Computed values

PET-MAD-S 1.6 (machine-learned potential) gives marcasite-type FeSe₂ an average volume per atom of 17 Å^3/atom. As measured, FeSe2 (Pnnm) has a volume of 16.48 Å³/atom (50 K, diffraction).
PBEsol gives orthorhombic GaAlAsP (space group Pmm2) (under 4.5 GPa) an average volume per atom of 20 Å^3/atom.
PET-OMat-S (machine-learned potential) predicts that CsCl-type LiAg (space group Pm-3m) has an average volume per atom of 16 Å^3/atom. Experiment gives it a volume of 15.90 Å³/atom (diffraction).
PBEsol predicts that hexagonal Ta₃Te₂Se (space group P-6m2) has an average volume per atom of 19 Å^3/atom.
PBEsol predicts that monoclinic HfMoCN (space group Pm) (+1% biaxial strain parallel to (001)) has an average volume per atom of 12 Å^3/atom.
PET-OMAD-S (machine-learned potential) predicts that monoclinic W₃NbO₈ (space group P2/m) has an average volume per atom of 11 Å^3/atom.
PET-OMAD-S (machine-learned potential) gives SnSi5 (space group Imm2) an average volume per atom of 22 Å^3/atom.
PBEsol predicts that trigonal Hf₃Mo₂CrN₆ (space group P3m1) (remark: not the ground state) has an average volume per atom of 11 Å^3/atom.
PBEsol predicts that alpha-PbO2 (space group Pbcn) has an average volume per atom of 14 Å^3/atom. In experiments on it, the volume is 13.49 Å³/atom (diffraction).
MACE-MPA-0 (machine-learned potential) gives CaYPS (space group P4/mmm) (-1.6% biaxial strain in the (100) plane) an average volume per atom of 23 Å^3/atom.
MACE-MPA-0 (machine-learned potential) predicts that trigonal TiO₂ (space group P3₂21) has an average volume per atom of 20 Å^3/atom. Experiment gives TiO2 (P42/mnm) a volume of 10.41 Å³/atom (diffraction).
SevenNet-0 (machine-learned potential) gives tetragonal Sr₃HfSn₂O₉ (space group P4/mmm) an average volume per atom of 14 Å^3/atom.
PBE+D3(BJ) gives monoclinic WReSnSe₆ (space group Cm) (-1% biaxial strain parallel to (001)) an average volume per atom of 21 Å^3/atom.
PBE gives monoclinic YTaO₄ (space group P2₁) an average volume per atom of 12 Å^3/atom. As measured, YTaO4 (P2/c) has a volume of 12.25 Å³/atom (diffraction).
PET-OMat-S (machine-learned potential) predicts that monoclinic Sn₃Si₄C₅Ge₂ (space group Cm) (under 3 GPa) has an average volume per atom of 15 Å^3/atom.
PBE predicts that monoclinic Fe₄CoPtNi₄ (space group Pm) (+1.5% biaxial strain parallel to (001)) has an average volume per atom of 12 Å^3/atom.